crystal  space group  system  lab value  functional  remark  highest-frequency Γ mode without LO–TO splitting [1/cm]
GeO$_{8}$SiSn$_{2}$  Cmm2, No. 35  -  -  MACE-MPA-0 (machine-learned potential)  without LO-TO splitting  800
Al$_{2}$CoRu  P4/mmm, No. 123  under an applied pressure of 9 GPa  -  DFT (PBEsol)  without LO-TO splitting  414
NTa  P6$_{3}$mc, No. 186  -  -  DFT (PBE)  without LO-TO splitting  638
F$_{6}$GeK$_{2}$  P$\bar{3}$m1, No. 164  at the lattice parameters of K$_{2}$IrF$_{6}$  unstrained F6GeK2 (P-3m1): highest zone-centre phonon 630 cm⁻¹ (powder, Raman)  MACE-MPA-0 (machine-learned potential)  without LO-TO splitting  548
Cd$_{2}$STe  P$\bar{4}$m2, No. 115  -  -  DFT (PBE)  without LO-TO splitting  219
Heusler Co$_{2}$SnTi  -  -  -  r2SCAN meta-GGA  without LO-TO splitting  235
HfO$_{4}$Zr  P$\bar{4}$m2, No. 115  under an applied pressure of 6 GPa  -  vdW-DF  without LO-TO splitting  652
Ga$_{2}$SeTe  -  sheet, uniaxially strained by +1.5% along a shortest lattice vector  -  PET-OMat-S+D3(BJ) (machine-learned potential)  without LO-TO splitting  286
HfN$_{3}$Zr$_{2}$  Immm, No. 71  -  -  SevenNet-l3i5 (machine-learned potential)  without LO-TO splitting  477
AlInO$_{3}$  R3c, No. 161  biaxially strained by +0.75% in the (0001) plane  -  SevenNet-0 (machine-learned potential)  without LO-TO splitting  641
NaAu2  Fd-3m  -  -  SevenNet-l3i5 (machine-learned potential)  without LO-TO splitting  186
TiW  Cmmm, No. 65  biaxially strained by +1% in the (001) plane  -  revPBE  without LO-TO splitting  235